DFT results

- IrAsTe (space group Pmn2_1), +2% (100) biaxial strain: SevenNet-0 (machine-learned potential) (remark: without LO-TO splitting) highest phonon wavenumber at q = 0 (without LO–TO splitting) 209 cm-1
- scheelite hafnium germanate, -1.2% (001) biaxial strain: r2SCAN (remark: without LO-TO splitting) highest phonon wavenumber at q = 0 (without LO–TO splitting) 820 cm-1
- Mg5CaP4 (space group P-3m1): r2SCAN (remark: without LO-TO splitting) highest phonon wavenumber at q = 0 (without LO–TO splitting) 357 cm-1
- CdMgZn2Te4 (space group I-4): PBEsol (remark: without LO-TO splitting) highest phonon wavenumber at q = 0 (without LO–TO splitting) 247 cm-1
- Ir2Zr2Ca (space group I4/mmm), -3% (001) biaxial strain: PET-OMAD-S (machine-learned potential) (remark: without LO-TO splitting) highest phonon wavenumber at q = 0 (without LO–TO splitting) 253 cm-1
- Ru (elemental ruthenium) (space group R-3m): PET-OMat-S (machine-learned potential) (remark: without LO-TO splitting) highest phonon wavenumber at q = 0 (without LO–TO splitting) 247 cm-1
- Ga4TeSeS2 (space group Cm), +1% biaxial strain in the (100) plane: r2SCAN+D3(BJ) (remark: without LO-TO splitting) highest phonon wavenumber at q = 0 (without LO–TO splitting) 337 cm-1
- AlIr3Ti2 (space group P4/mmm): HISS (remark: without LO-TO splitting) highest phonon wavenumber at q = 0 (without LO–TO splitting) 403 cm-1
- Ca3NF3 (space group Pm-3m): PBEsol (remark: without LO-TO splitting) highest phonon wavenumber at q = 0 (without LO–TO splitting) 366 cm-1
- Pt3PdHf2 (space group P4mm): PBEsol (remark: without LO-TO splitting) highest phonon wavenumber at q = 0 (without LO–TO splitting) 176 cm-1
- NiFe2Mn2 (space group I4mm), uniaxially strained by -0.5% along [001]: MEAM (force field) (remark: without LO-TO splitting) highest phonon wavenumber at q = 0 (without LO–TO splitting) 253 cm-1
- white tin (elemental tin), uniaxially strained by -3.6% along [100]: PBEsol (remark: without LO-TO splitting) highest phonon wavenumber at q = 0 (without LO–TO splitting) 132 cm-1; vs lab value: unstrained Sn (beta-Sn, body-centred tetragonal, I41/amd): highest zone-centre phonon = 125.1 cm⁻¹ (300 K, Raman scattering)
- W5Mo4 (space group P-3m1), sheared by +3% between the [1-100] and [0001] axes: PBEsol (remark: without LO-TO splitting) highest phonon wavenumber at q = 0 (without LO–TO splitting) 259 cm-1
- In2B4As3Sb3 (space group P3m1): PBEsol (remark: without LO-TO splitting) highest phonon wavenumber at q = 0 (without LO–TO splitting) 628 cm-1
- TiSn4S4Se6 (space group P3m1), P = 2 GPa: r2SCAN+D3(BJ) (remark: without LO-TO splitting) highest phonon wavenumber at q = 0 (without LO–TO splitting) 347 cm-1
- AgNCO (space group P21/m), +1% biaxial strain in the (001) plane: r2SCAN+D3(BJ) (remark: without LO-TO splitting) highest phonon wavenumber at q = 0 (without LO–TO splitting) 2241 cm-1; vs lab value: unstrained AgNCO (P21/m): highest zone-centre phonon = 2152 cm⁻¹ (powder, FT-IR absorption)